Simulation summary

[GAM] Zr6AuGa (Pm-3), silicon substitutional on gallium, 1-in-4 replacement (remark: doubtful: it includes the strain energy of another functional's geometry): substitution energy E_sub = -0.29 eV
[HSE06] CaCuAl (Pnma): D(E) averaged from about 0.4 eV below to about 0.4 eV above E_F = 0.301 states/eV per atom
[LDA] ThOPo (P4/nmm): average electron effective mass = 0.40 m0
[LDA] ordered MoSe1.8Te0.2 (Cm): calculated minimum direct band gap = 1.362 eV [experiment: MoSe1.8Te0.2 (alloy, P63/mmc): optical gap 1.49 eV (1 layer, photoluminescence peak)]
[r2SCAN+SOC] Mo3Ni (Pm-3n), neutral nickel-site vacancy, 32-atom simulation cell, Mo-rich chemical potentials: energy of formation = 3.01 eV
[vdW-DF-cx] Heusler FeCo2Ge (Fm-3m): D(E) averaged from about 0.4 eV below to about 0.4 eV above E_F = 1.176 states/eV per atom, maximum local spin moment = 2.785 μB
[PBEsol] Ca2Mg3Y (P4/mmm), cadmium substitutional on magnesium (14-fold site), 1-in-12 replacement: substitution energy E_sub = -0.57 eV
[HSE06] ordered Pt2Ge0.5Si0.5 (P4/mmm), arsenic substitutional on germanium, 1-in-4 replacement: D(E) averaged from about 0.4 eV below to about 0.4 eV above E_F = 0.213 states/eV per atom
[r2SCAN+D3(BJ)-ATM] Pd6Cu5Ge (Cmmm), (010) face, 18.9 Å thick film: work function = 4.84 eV
[PBEsol] HfTi4MoN6 (C2/m), neutral hafnium antisite on the titanium site (site 2 of 2), periodic cell with 36 atoms: D(E) averaged from about 0.4 eV below to about 0.4 eV above E_F = 0.377 states/eV per atom
[LDA] Zr5InPb3 (P6_3/mcm), molybdenum substitutional on zirconium (7-fold site), 1-in-20 replacement: D(E) averaged from about 0.4 eV below to about 0.4 eV above E_F = 0.676 states/eV per atom
[optB88-vdW] tetragonal BaTiO3 (P4mm), Ca substituting for Ba, 1 in 8 (remark: doubtful: it includes the strain energy of another functional's geometry): substitution energy E_sub = 0.37 eV